ScTaRuRh intermetallic [F-43m]; r2SCAN; imaginary part of the interband dielectric function at 3 eV 17; imaginary part of the interband dielectric function at 5 eV 15
CaAu2Zn9 intermetallic [I4_1/amd]; r2SCAN; Ca 3d partial density of states at the Fermi level per eV per Ca atom 0.64; Au 5d partial density of states at the Fermi level per eV per Au atom 0.055; Zn 3d partial density of states at the Fermi level per eV per Zn atom 0.006
KCuPdF6 (potassium copper palladium fluoride) [P2]; r2SCAN; m*_DOS (electrons) 14 m_0; effective density of states in the conduction band at 300 K 1.3e+21 per cm³; energy distance to the next-lowest conduction band with the same spin orientation 0.43 eV; hole effective mass mh* 20 m_0; DOS effective mass m*_DOS (holes) 12 m_0; effective density of states in the valence band at 300 K 1e+21 per cm³
LiTlSn2Br6 (lithium thallium tin bromide) [R3]; r2SCAN+rVV10; electron effective mass m* 0.73 m_0
AlAsO4 (aluminium arsenate) [Cmmm]; r2SCAN; G-modulus 160 GPa; modulus of elasticity 391 GPa; ν 0.22; D_calc 5.13 g/cm³; bulk modulus 226 GPa; universal anisotropy index A^U 1.0; vs observed: AlAsO4 (alarsite, P3121): density = 3.32 g/cm³; AlAsO4 (low-quartz type, P3121): bulk modulus = 36 GPa (single crystal, single-crystal X-ray diffraction in diamond-anvil cell)
EuAtCl [Pnma]; HSE06; computed smallest valence-to-conduction band separation at the same k-point 3.19 eV
Ca2Rh3IrSn4 intermetallic [P-4m2]; r2SCAN; Fermi-level density of states 0.49 per eV per atom
BaLaAgS3 (barium lanthanum silver sulfide) [C2/m]; r2SCAN+rVV10; mean Bader atomic volume of silver 22.1 Å3; mean Bader atomic volume of barium 26.4 Å3; mean Bader atomic volume of lanthanum 20.7 Å3; mean Bader atomic volume of sulfur 29.5 Å3
Cm4VO4Se4 [C2/m]; r2SCAN; energy offset ΔE to the next same-spin valence band 0.00 eV
Cu2(SO4)3 [C2/c]; r2SCAN; magnetic moment 0.0 μB/atom
MgPtAl4 intermetallic [Cmcm]; r2SCAN; resistivity × MFP, worst axis 21.6 ×10⁻¹⁶ Ω m²
YAsOSe2 [P4/nmm]; r2SCAN+rVV10; volume 20 A^3/atom
Fe3Cu intermetallic [Cmmm]; r2SCAN; reflectance at a wavelength of 450 nm 50 %; reflectance at a wavelength of 550 nm 55 %; reflectance at a wavelength of 633 nm 59 %; reflectance at a wavelength of 650 nm 59 %
C8H12O6P2 [P2_1/c]; r2SCAN+rVV10; electric field gradient (EFG) Vzz at phosphorus nuclei -4.34 ×10²¹ V/m²; EFG asymmetry (P) 0.89
Rb2TcF7 (rubidium technetium fluoride) [Pmmn]; r2SCAN; volume 18 A^3/atom
SrLa2Ru intermetallic [P-3m1]; r2SCAN; resistivity × MFP, worst axis 36.7 ×10⁻¹⁶ Ω m²; spin polarization P of the electric current 22 %
Sr3Al2ZrO8 (strontium aluminum zirconium oxide) [P-3m1]; r2SCAN; E_above_hull 71 meV atom⁻¹; E_coh 6.24 eV/atom; D_calc 4.56 g/cm³
Cs(UO2)2(C2O4)2(OH)·H2O [P2_1/m]; r2SCAN+U shifted to the HSE06 gap; E_onset (direct absorption, α = 1/μm) 4.29 eV; computed absorption onset relative to the band gap 0.02 eV; E_onset (direct absorption, α = 10/μm) 4.52 eV; direct contribution to the absorption coefficient at 589 nm 0.00 per μm; ideal solar cell efficiency η (thickness L = 0.5 μm, direct absorption) 0.0 %
gamma-titanium monohydride [P4_2/mmc]; r2SCAN; mean interband ε″ (800–2500 nm) 28
Pu2ClF4 [R-3m]; r2SCAN+U; CIE 1976 lightness 38; CIELAB a* 0.00; b* value -3; C* 3
Sr2Sc2Sb2S [I4/mmm]; r2SCAN+rVV10; Fermi-level density of states 0.72 per eV per atom
Na2Ag2NpTe4 (sodium silver neptunium telluride) [C2/m], 237Np Mössbauer effect; r2SCAN+rVV10; Np isomer shift relative to NpAl2 8 mm/s
Zr2Ru5Si2Sb [P4/mbm]; r2SCAN; volume 16 A^3/atom
Ir8PdZnB6 (iridium palladium zinc boride) [Pmmm]; r2SCAN; resistivity × MFP, worst axis 56.1 ×10⁻¹⁶ Ω m²